DFT results

revPBE gives Mg$_{2}$Si (space group #225) a C33 of 113 GPa, a C44 of 43.3 GPa and a C66 of 43.3 GPa. In the lab, it shows a C44 of 46.4 GPa. r2SCANh gives hcp Cd a C33 of 49.2 GPa, a C44 of 25.3 GPa and a C66 of 43.3 GPa. Experiment gives it a C33 of 51.3 GPa (hexagonal, single crystal, 293 K, ultrasonic), a C44 of 20.25 GPa (hcp, single crystal, 300 K, adiabatic) and a C66 of 37.6 GPa (hcp, 293 K). PBE0 gives cubic perovskite KMnF$_{3}$ a C33 of 119 GPa, a C44 of 25.5 GPa and a C66 of 25.5 GPa. In the lab, it shows a C44 of 27.27 GPa (perovskite, 293 K, sound velocity). HSEsol gives rock-salt EuO a C33 of 208 GPa, a C44 of 57.0 GPa and a C66 of 57.0 GPa. In experiments on it, the C44 is 54.2 GPa (single crystal, 78 K, ultrasonic velocities). PBE0 predicts that AlB2-type MgB$_{2}$ has a C33 of 300 GPa, a C44 of 77.8 GPa and a C66 of 182 GPa. rev-vdW-DF2 predicts that Cs2AgBiCl6 double perovskite (space group Fm-3m) has a C33 of 48.0 GPa, a C44 of 8.4 GPa and a C66 of 8.4 GPa. As measured, Cs2AgBiCl6 (Fm-3m) has a C44 of 8.55 GPa (single crystal, 293 K, Brillouin light scattering). optB88-vdW gives MnB4 (space group P21/c) a C33 of 515 GPa, a C44 of 226 GPa and a C66 of 218 GPa. HSEsol predicts that Zr$_{2}$InC MAX phase has a C33 of 252 GPa, a C44 of 86.1 GPa and a C66 of 109 GPa. vdW-DF2 gives A15 Cr$_{3}$Si a C33 of 422 GPa, a C44 of 120 GPa and a C66 of 120 GPa. When it is measured, the C44 is 128.7 GPa (single crystal, ultrasonic wave speeds). vdW-DF3-opt2 predicts that NaCl-type KBr has a C33 of 43.2 GPa, a C44 of 5.0 GPa and a C66 of 5.0 GPa. When it is measured, the C44 is 5 GPa (NaCl type, single crystal). MS2 gives L12 ScAl$_{3}$ (space group #221) a C33 of 193 GPa, a C44 of 69.8 GPa and a C66 of 69.8 GPa. GGA-PBE gives TbB4 (space group P4/mbm) a C33 of 434 GPa, a C44 of 112 GPa and a C66 of 132 GPa. vdW-DF-cx gives trigonal Mg$_{3}$Bi$_{2}$ a C33 of 70.0 GPa, a C44 of 15.8 GPa and a C66 of 14.9 GPa. r2SCAN+D4 gives orthorhombic perovskite ScAlO$_{3}$ a C33 of 419 GPa, a C44 of 130 GPa and a C66 of 171 GPa. revTPSS predicts that hexagonal ReB$_{2}$ has a C33 of 1070 GPa, a C44 of 284 GPa and a C66 of 247 GPa. Measurements on ReB2 (P63/mmc) find a C33 of 1023 GPa (hexagonal ReB2 type, 295 K, resonant ultrasound spectroscopy), a C44 of 269 GPa (hexagonal ReB2 type, 295 K, resonant ultrasound spectroscopy) and a C66 of 241 GPa (hexagonal ReB2 type, 295 K, resonant ultrasound spectroscopy). vdW-DF-cx predicts that filled skutterudite CeFe4P12 (space group Im-3) has a C33 of 375 GPa, a C44 of 132 GPa and a C66 of 132 GPa. optB86b-vdW gives Tl$_{3}$AsSe$_{3}$ (space group #160) a C33 of 33.2 GPa, a C44 of 7.9 GPa and a C66 of 7.4 GPa. In the lab, it shows a C33 of 37.2 GPa (acoustic velocity) and a C44 of 8.15 GPa (acoustic velocity). vdW-DF3-opt2 gives Ca$_{2}$N (space group #166) a C33 of 58.5 GPa, a C44 of 4.1 GPa and a C66 of 38.2 GPa. revTPSS predicts that xenotime TbPO$_{4}$ has a C33 of 360 GPa, a C44 of 70.1 GPa and a C66 of 14.8 GPa. optB86b-vdW predicts that Ti$_{5}$Si$_{3}$ (space group #193) has a C33 of 275 GPa, a C44 of 93.4 GPa and a C66 of 85.3 GPa. Experimentally, Ti5Si3 (P63/mcm) has a C33 of 268 GPa (hexagonal Ti5Si3, 298 K), a C44 of 93 GPa (hexagonal Ti5Si3, 298 K) and a C66 of 89.3 GPa (single crystal, rectangular parallelepiped resonance). HSE06+D3 predicts that γ-Ni$_{2}$SiO$_{4}$ (remark: D3 may have made this false) has a C33 of 396 GPa, a C44 of 110 GPa and a C66 of 110 GPa. When it is measured, the C44 is 106 GPa (single crystal, 293 K, Brillouin spectroscopy). r2SCAN+rVV10 gives cadmoselite (CdSe) a C33 of 83.1 GPa, a C44 of 12.1 GPa and a C66 of 13.3 GPa. In experiments on CdSe (P63mc), the C33 is 84.3 GPa, the C44 is 13.2 GPa and the C66 is 14.41 GPa (single crystal, 298 K). r²SCAN predicts that perovskite NaOsO$_{3}$ has a C33 of 270 GPa, a C44 of 73.1 GPa and a C66 of 79.3 GPa. rev-vdW-DF2 predicts that MnP-type NiSi has a C33 of 233 GPa, a C44 of 107 GPa and a C66 of 128 GPa. r2SCAN+rVV10 predicts that B1 LiCl has a C33 of 66.8 GPa, a C44 of 28.2 GPa and a C66 of 28.2 GPa. Measurements on it find a C44 of 24.95 GPa (single crystal, 300 K). BEEF-vdW gives Lu$_{2}$O$_{3}$ (space group #206) a C33 of 224 GPa, a C44 of 76.1 GPa and a C66 of 76.1 GPa. r²SCAN gives Bi2Ga4O9 (space group Pbam) a C33 of 222 GPa, a C44 of 68.3 GPa and a C66 of 77.3 GPa. SCAN predicts that AlN has a C33 of 388 GPa, a C44 of 125 GPa and a C66 of 139 GPa. Experiment gives it a C33 of 390 GPa, a C44 of 124 GPa (wurtzite) and a C66 of 131 GPa (single crystal, ultrasonic pulse-echo). HSEsol predicts that PrRu4P12 (space group Im-3) has a C33 of 349 GPa, a C44 of 121 GPa and a C66 of 121 GPa. r2SCAN+rVV10 predicts that B1 NaI has a C33 of 40.9 GPa, a C44 of 8.3 GPa and a C66 of 8.3 GPa. When NaI (Fm-3m) is measured, the C44 is 7.34 GPa (rocksalt). BLYP predicts that orthorhombic CsPbBr$_{3}$ has a C33 of 20.3 GPa, a C44 of 4.9 GPa and a C66 of 5.8 GPa. OFR2 gives rock-salt SnTe (space group Fm-3m) a C33 of 139 GPa, a C44 of 18.0 GPa and a C66 of 18.0 GPa. Experimentally, it has a C44 of 11.33 GPa (rock salt, 300 K).